Computed values

According to PBEsol, Mg4O16Te3W (C2) (-3% equibiaxial strain in (001)) has an average volume per atom of 10.6 A^3/atom.
In the lab, unstrained NiAs (P63/mmc) shows a volume of 14.07 Å³/atom (diffraction). According to PET-OMat-S (machine-learned potential), niccolite (nickel monoarsenide) (+1.5% equibiaxial strain in (10-10)) has an average volume per atom of 14.6 A^3/atom.